We ran PET-OMat-S (machine-learned potential) on Sc8Ir4ZnIn [C2/m] and found that its volume is 19.8 Å³/atom.

When Ta2Rh2GaAl [Amm2] is calculated with SevenNet-l3i5 (machine-learned potential), the volume is 15.8 Å³/atom.

We ran SevenNet-0 (machine-learned potential) on La2Al2Pb3Ge [P3m1] and found that its volume is 28.6 Å³/atom.

When YAuSi [P-6m2] is calculated with PBEsol (remark: doubtful: it relaxed to a cell whose proportions differ from the given one's by over 8%), the volume is 19.8 Å³/atom. In the lab, YAuSi (P63mc) shows a volume of 20.03 Å³/atom (diffraction).

We ran PBEsol on Ti3GaC [P4/mbm] and found that its volume is 13.9 Å³/atom.

We ran vdW-DF2 on MgSc2Pd3 [P4/mmm] and found that its volume is 18.7 Å³/atom.

When Sc4Cu3Ag3 [Amm2] is calculated with MACE-MPA-0 (machine-learned potential), the volume is 17.9 Å³/atom.

When Zr10Cu4InGa [Cmmm] is calculated with r2SCAN, the volume is 19.3 Å³/atom.

We ran r2SCAN on Sc5Bi [Cmmm] and found that its volume is 24.2 Å³/atom.

When LaZnSi [F222] is calculated with PBEsol, the volume is 21.5 Å³/atom.

We ran PET-OMat-S (machine-learned potential) on Zr4CN [I41md] and found that its volume is 16.7 Å³/atom.

When Sr2NiPt3SiGe3 [P-4m2] is calculated with HSE06, the volume is 18.8 Å³/atom.

We ran PBEsol on PdAu8 [I4/mmm] and found that its volume is 16.7 Å³/atom.

We ran PET-MAD-S 1.6 (machine-learned potential) on TaNb10 [C2/m] and found that its volume is 18.2 Å³/atom.

We ran PBEsol on VZrCN [R-3m] and found that its volume is 10.4 Å³/atom.

When KMgAgSe2 [P2/c] is calculated with PET-OMat-S (machine-learned potential), the volume is 29.1 Å³/atom.

We ran PET-MAD-S 1.6 (machine-learned potential) on Pb4SnSSe4 [I4/m] and found that its volume is 28.6 Å³/atom.

When α-Li3Sb is calculated with SevenNet-l3i5 (machine-learned potential), the volume is 20.0 Å³/atom. In experiments on it, the volume is 19.88 Å³/atom (diffraction).

We ran PET-OMat-S (machine-learned potential) on K2Ag2ZrS4 [C222] and found that its volume is 27.3 Å³/atom.

We ran HSE06 on BaCa2Ag3O6 [C2/m] and found that its volume is 14.7 Å³/atom.

When CsTlF2 [C2/m] is calculated with r2SCAN, the volume is 24.8 Å³/atom.

We ran LDA on Al4SeS5 [Cm] and found that its volume is 19.4 Å³/atom.

We ran PBEsol on K2ZnF4 [I4/mmm] and found that its volume is 15.3 Å³/atom. When it is measured, the volume is 15.42 Å³/atom (diffraction).

We ran r2SCAN on RbLiSnBrCl5 [P1] and found that its volume is 30.6 Å³/atom.

When Mg2Y2Ag3Au [I4mm] is calculated with MACE-MPA-0 (machine-learned potential), the volume is 21.3 Å³/atom.

We ran r2SCAN on Ti6Al2O [P-3m1] and found that its volume is 15.0 Å³/atom.

When Sc2FeCo3 [P63/mmc] is calculated with PET-OMat-S (machine-learned potential), the volume is 13.9 Å³/atom.

When MgAu2F8 [C2/m] is calculated with r²SCAN+D3(BJ), the volume is 13.6 Å³/atom. In the lab, MgAu2F8 (P21/c) shows a volume of 14.02 Å³/atom (diffraction).

When Ba3CrN3 [P63/m] is calculated with r2SCAN, the volume is 23.4 Å³/atom.

We ran PET-MAD-S 1.6 (machine-learned potential) on PbF3 [I4/mmm] and found that its volume is 23.1 Å³/atom.

When antiperovskite Sr3GeO [Pnma] is calculated with PET-OMAD-S (machine-learned potential), the volume is 25.0 Å³/atom. In experiments on Sr3GeO (Pnma), the volume is 25.73 Å³/atom (diffraction).

We ran r²SCAN+rVV10 on Li4MgCdCo2N4 [Pm] (remark: not the ground state) and found that its volume is 10.2 Å³/atom.